First-principles data

Task: estimate the PET-OMAD-S+D3(BJ) (machine-learned potential) result for dry ice (CO₂) (at 2 GPa) (remark: without LO-TO splitting).
Answer: top zone-centre optical mode 2383 cm⁻¹
As measured, CO2 (alpha-CO2 (cubic), Pa-3) has a highest zone-centre phonon of 2344 cm⁻¹ (film, 65 K, infrared transmission spectroscopy).

Task: estimate the r2SCAN result for Zn₃V₂O₈ (zinc vanadium oxide) (P-1) (at 5 GPa) (remark: without LO-TO splitting).
Answer: top zone-centre optical mode 916 cm⁻¹

Task: estimate the PBEsol result for MgMoAu₂ intermetallic (P4/mmm) (remark: without LO-TO splitting).
Answer: top zone-centre optical mode 254 cm⁻¹

Task: estimate the r2SCAN result for Cu₂NiPbO₄ (copper nickel lead oxide) (P2/m) (on the lattice of Cu2NiSnO4) (remark: without LO-TO splitting).
Answer: top zone-centre optical mode 718 cm⁻¹

Q: What does PBEsol give for Gd₃YO (gadolinium yttrium oxide) (Pm-3m) (at 0.5 GPa) (remark: without LO-TO splitting)?
A: The top zone-centre optical mode is 281 cm⁻¹.

Q: What does PBEsol give for BSi2As (I-42d) (-0.5% biaxial strain in the (100) plane) (remark: without LO-TO splitting)?
A: The top zone-centre optical mode is 749 cm⁻¹.

Q: What does HSE06 give for Y₃GaN (yttrium gallium nitride) (Pm-3m) (remark: without LO-TO splitting)?
A: The top zone-centre optical mode is 441 cm⁻¹.

Q: What does SevenNet-0 (machine-learned potential) give for TaRhNi₄ intermetallic (F-43m) (-0.75% biaxial strain in the (001) plane) (remark: without LO-TO splitting)?
A: The top zone-centre optical mode is 408 cm⁻¹.

Q: What does PET-MAD-S 1.6 (machine-learned potential) give for F₂I₂PdRb₂ (Pmm2) (remark: without LO-TO splitting)?
A: The top zone-centre optical mode is 395 cm⁻¹.

Q: What does PBEsol give for Sc3ZrSn2 (P-4m2) (remark: without LO-TO splitting)?
A: The top zone-centre optical mode is 253 cm⁻¹.

Q: What does r²SCAN+D4 give for Be₂CuGaS₄ (beryllium copper gallium sulfide) (I-42m) (remark: without LO-TO splitting)?
A: The top zone-centre optical mode is 565 cm⁻¹.

Task: estimate the PBEsol result for C₃Ca₃Se (P-6m2) (-2.25% uniaxial strain along [0001], other dimensions held) (remark: without LO-TO splitting).
Answer: top zone-centre optical mode 1739 cm⁻¹

Task: estimate the PET-OMat-S (machine-learned potential) result for PtPd₃ intermetallic (R-3m) (remark: without LO-TO splitting).
Answer: top zone-centre optical mode 208 cm⁻¹

Task: estimate the PET-OMat-S (machine-learned potential) result for Cu₂GeHgS₂Te₂ (C2) (-2% biaxial strain in the (010) plane) (remark: without LO-TO splitting).
Answer: top zone-centre optical mode 321 cm⁻¹

Q: What does PBEsol give for AuCu₅In₂ intermetallic (I4/mmm) (remark: without LO-TO splitting)?
A: The top zone-centre optical mode is 221 cm⁻¹.

Task: estimate the PET-OMat-S (machine-learned potential) result for Cl₄In₂Se (I4/mmm) (remark: without LO-TO splitting).
Answer: top zone-centre optical mode 250 cm⁻¹

Q: What does r²SCAN+D3(BJ) give for MoS₃SeTi (P3m1) (remark: without LO-TO splitting)?
A: The top zone-centre optical mode is 428 cm⁻¹.

Q: What does LDA give for ordered PbS₀.₅Se₀.₅ (I4₁/amd) (at 3 GPa) (remark: without LO-TO splitting)?
A: The top zone-centre optical mode is 207 cm⁻¹.

Q: What does r2SCAN give for chalcopyrite As₂GeZn (I-42d) (remark: without LO-TO splitting)?
A: The top zone-centre optical mode is 272 cm⁻¹.
Experiment gives As2GeZn (I-42d) a highest zone-centre phonon of 276 cm⁻¹ (room-temperature micro-Raman).

Q: What does PET-MAD-S 1.6 (machine-learned potential) give for CuF₃ (copper fluoride) (P6₃22) (-1% biaxial strain in the (10-10) plane) (remark: without LO-TO splitting)?
A: The top zone-centre optical mode is 545 cm⁻¹.

Q: What does r2SCAN give for CaHfN₂ (calcium hafnium nitride) (P4/nmm) (remark: without LO-TO splitting)?
A: The top zone-centre optical mode is 764 cm⁻¹.

Q: What does r2SCAN give for AsLa₂NbO₈ (I-4m2) (-1% biaxial strain in the (100) plane) (remark: without LO-TO splitting)?
A: The top zone-centre optical mode is 893 cm⁻¹.

Task: estimate the PBEsol result for MgZrO3 (R32) (remark: without LO-TO splitting).
Answer: top zone-centre optical mode 729 cm⁻¹

Task: estimate the r2SCAN result for filled β-cristobalite-type CsN₂Ta (remark: without LO-TO splitting).
Answer: top zone-centre optical mode 1124 cm⁻¹

Q: What does r2SCAN give for AlAs₃Ga₄N₂ (R3m) (+0.5% biaxial strain in the (0001) plane) (remark: without LO-TO splitting)?
A: The top zone-centre optical mode is 691 cm⁻¹.

Task: estimate the r2SCAN result for As₅In₇P₂ (R3m) (remark: without LO-TO splitting).
Answer: top zone-centre optical mode 323 cm⁻¹

Task: estimate the PBEsol result for Cu3Au-type Pt₃Ti (+2% uniaxial strain along [111]) (remark: without LO-TO splitting).
Answer: top zone-centre optical mode 182 cm⁻¹

Q: What does PBEsol give for PbSe (lead selenide) (P6₃/mmc) (remark: without LO-TO splitting)?
A: The top zone-centre optical mode is 146 cm⁻¹.

Task: estimate the r2SCAN result for ClF₂Rb (C2/m) (remark: without LO-TO splitting).
Answer: top zone-centre optical mode 458 cm⁻¹

Q: What does PBEsol give for AlAsIn₂P₂ (P3m1) (remark: without LO-TO splitting)?
A: The top zone-centre optical mode is 421 cm⁻¹.

Q: What does r2SCAN give for ZnGePAs (R3m) (at 4 GPa) (remark: without LO-TO splitting)?
A: The top zone-centre optical mode is 400 cm⁻¹.

Task: estimate the PET-OMat-S (machine-learned potential) result for NbVCu₈ intermetallic (Cmmm) (remark: without LO-TO splitting).
Answer: top zone-centre optical mode 284 cm⁻¹